DFT results

Zn₃S₂Se in P3m1 was studied in r2SCAN0+D4, where its calculated direct gap Eg,dir equals 3.444 eV.
A-lanthanum oxide (+6.75% [11̄00]/[112̄0] shear strain) was studied in PBE0@PBE (remark: doubtful), where its calculated direct gap Eg,dir equals 6.592 eV. In experiments on La2O3 (C-form, Ia-3), the optical gap is 5.6 eV (film, onset of strong absorption, UV absorption edge).
HfWO₅ in Pmc2₁ (lattice fixed to that of TiWO₅) was studied in GGA-PBEsol, where its calculated direct gap Eg,dir equals 1.117 eV.
A nanosheet of lead selenide (PbSe) (+2% equibiaxial in-plane strain) was studied in LAK, where its calculated direct gap Eg,dir equals 1.922 eV.
Within GGA-PBE, ZnCdGaAl₃O₈ in R3m is found to have a calculated direct gap Eg,dir of 2.939 eV.
rhombohedral aluminum carbide (+3% axial strain in the [0001] direction) was studied in GW (G0W0 from PBE), where its calculated direct gap Eg,dir equals 2.784 eV.
ordered In₀.₅Ga₀.₅N in Pmn2₁ was studied in HSE06@PBE, where its calculated direct gap Eg,dir equals 1.636 eV. In the lab, In0.5Ga0.5N (alloy, wurtzite, P63mc) shows a band gap of 1.75 eV (film, 295 K, optical absorption).
lead(II) oxide (PbO) in Pmn2₁ (biaxially strained by -0.8% in the (010) plane) was studied in rev-vdW-DF2, where its calculated direct gap Eg,dir equals 1.780 eV. Experiment gives unstrained PbO (P4/nmm) a smallest direct gap of 2.84 eV (300 K, optical absorption).
Within DFT-LDA, ScInGa₂O₆ in Cm (biaxially strained by +1% in the (001) plane) is found to have a calculated direct gap Eg,dir of 1.632 eV.
Within HSE06+D3(BJ), aluminum antimonide (AlSb) (at p = 0.5 GPa) is found to have a calculated direct gap Eg,dir of 2.154 eV. In experiments on AlSb (zincblende, F-43m) at ambient pressure, the smallest direct gap is 2.22 eV (298 K, electroreflectance).
ordered Cd₀.₅Zn₀.₅Se in R3m (biaxially strained by +4.5% in the (0001) plane) was studied in HSE06@PBE, where its calculated direct gap Eg,dir equals 1.334 eV. Measurements on unstrained Cd0.5Zn0.5Se (alloy, F-43m) find a band gap of 2.1 eV (experimental value quoted from Adachi's 2009 compilation).
CaZn₃O₄ in R3m (under uniaxial strain of -3.6% in the [112̄0] direction, other dimensions fixed) was studied in PBE+D3, where its calculated direct gap Eg,dir equals 0.947 eV.
magnesium fluoride (MgF₂) in Pa3̄ was studied in GGA-PBE, where its calculated direct gap Eg,dir equals 7.057 eV. Experimentally, MgF2 (P42/mnm) has a band gap of 12.0 eV.
Within PBE0, LaScAl2O6 in P-3m1 (+1% biaxial strain in the (10-10) plane, other dimensions held) is found to have a calculated direct gap Eg,dir of 6.060 eV.
ordered Cd₀.₇₅Zn₀.₂₅S in P4̄3m (at p = 4.5 GPa) was studied in GGA-PBE, where its calculated direct gap Eg,dir equals 1.561 eV.
Within HSE06@PBE, Cd₄S₂SeTe in Cm (biaxially strained by -3% in the (001) plane) is found to have a calculated direct gap Eg,dir of 1.051 eV.
Sc₂InGaO₆ in Cm (+1.5% axial strain in the [010] direction) was studied in GGA-PBE, where its calculated direct gap Eg,dir equals 3.064 eV.
sodium sulfide (Na₂S) in P6₃/mmc was studied in PW91, where its calculated direct gap Eg,dir equals 1.648 eV.
Mg₃Cd₂Zn₃O₈ in P3m1 (+3% axial strain in the [11̄00] direction) was studied in AM05, where its calculated direct gap Eg,dir equals 0.664 eV.
Al2TeSe in R3m was studied in r2SCAN+rVV10, where its calculated direct gap Eg,dir equals 1.778 eV.
A nanosheet of Hf₂ZrS₃Se₃ (uniaxial ε = +2% along the shortest lattice translation) was studied in HSE06@PBE, where its calculated direct gap Eg,dir equals 1.883 eV.
zirconium tetrachloride (ZrCl₄) in P2/c was studied in r2SCAN+rVV10, where its calculated direct gap Eg,dir equals 3.995 eV.
Within HSEsol, a sheet of GeSb2Se2Te2 (+2.4% biaxial strain in its plane) is found to have a calculated direct gap Eg,dir of 0.729 eV.
MoWSSe3 in P3m1 was studied in B3LYP, where its calculated direct gap Eg,dir equals 1.814 eV.
Within AM05, In4Ga3AlN8 in Pm is found to have a calculated direct gap Eg,dir of 0.517 eV.
Al4PAs2Sb in Amm2 was studied in DFT-LDA, where its calculated direct gap Eg,dir equals 0.652 eV.
Within vdW-DF2, MgLa2TiO6 in P21/c is found to have a calculated direct gap Eg,dir of 3.196 eV.
Within HSE03, LiBiTi₂O₆ in Pmm2 is found to have a calculated direct gap Eg,dir of 4.353 eV.
disilicon dinitride oxide (Si₂N₂O) in Cmc2₁ was studied in HSE06 hybrid DFT, where its calculated direct gap Eg,dir equals 6.578 eV.
Within HSE06@PBE, γ-Si3N4 in Fd-3m is found to have a calculated direct gap Eg,dir of 4.688 eV. As measured, it has a band gap of 5.05 eV.
Within GW (G0W0 from PBEsol), InBAl2N4 in P3m1 is found to have a calculated direct gap Eg,dir of 2.148 eV.
TiSi₂O₆ in C2 (-3.6% axial strain in the [010] direction) was studied in GGA-PBE, where its calculated direct gap Eg,dir equals 4.186 eV.